DFT results

- Ni1 V3 Zr2 in No. 166: DFT-PBE mean density of states in a window of roughly ±0.2 eV centred on E$_{F}$ 1.139 states/eV per atom
- Cl8 Sb1 Ta1 in No. 65, pressure: 2 GPa: optB88-vdW V/N 25.1 Å3/atom
- F6 Lu1 Ni1 in No. 132: PBE+U a-axis length 4.762 angstrom, c 8.261 angstrom
- Ge1 Pd1 Ta1 in No. 129: PET-OMAD-S (machine-learned potential) V/N 16.4 Å3/atom
- La2ScIn9 in P-3m1, +3% biaxial strain in the (0001) plane: SevenNet-l3i5 (machine-learned potential) total energy per atom referenced to zero strain 8.865 meV per atom, ⟨σ$_{∥}$⟩ (tension positive) 1.754 GPa
- SnGeSi in Cm: DFT (LDA) E$_{form}$ 0.07 eV per atom
- In2 S1 Se1 in No. 160: r2SCAN+D3(BJ) theoretical smallest valence-to-conduction band gap at the same k-point 1.012 eV
- HfTiSO in P3m1: DFT-PBEsol theoretical bandgap 0.00 eV
- Au3InBi in P2/m: DFT-PBEsol E$_{form}$ -0.06 eV per atom
- SrSi2 in P-3m1: DFT-PBEsol Debye temperature (elastic) 369.3 K [experimental value: SrSi2 (P4332): Debye temperature 380 K (polycrystal, from elastic constants, quoted from Hashimoto et al.)]
- Mo1 Se1 Te1 in No. 160, under biaxial strain of +3% in the (0001) plane: PBE+D3(BJ) a-axis length 3.490 angstrom, c 19.21 angstrom, crystal density 7.440 g/cm^3, mean distance to the closest neighbouring atom 2.614 angstrom, shortest Se–neighbor distance in the first coordination shell 2.560 angstrom, longest Se bond length in the first coordination shell 2.560 angstrom
- As5 Bi3 O12 in No. 1: HSE06@PBE theoretical smallest valence-to-conduction band gap at the same k-point 3.887 eV
- Ga4 S3 Se1 in No. 156: DFT-r2SCAN direction-averaged hole mass m$_{h}$ (harmonic mean) 0.394 m_0
- CdHgTe2 in P3m1: DFT (LDA) minimum optical phonon frequency ω$_{min}$ at the Γ point (imaginary modes negative) 22.33 cm-1
- Pt2 Si3 in No. 194, +1% uniaxial strain parallel to [1$\bar{1}$00]: PET-OMat-S (machine-learned potential) total energy per atom referenced to zero strain 0.471 meV per atom, uniaxial normal stress (compression negative) 0.930 GPa
- Al1 Ga1 N2 in No. 26: DFT-PBE a-axis length 3.173 angstrom, lattice constant b 5.487 angstrom, c 5.142 angstrom, crystal density 4.626 g/cm^3, mean distance to the closest neighbouring atom 1.918 angstrom, d$_{min}$(Ga–any atom) 1.964 angstrom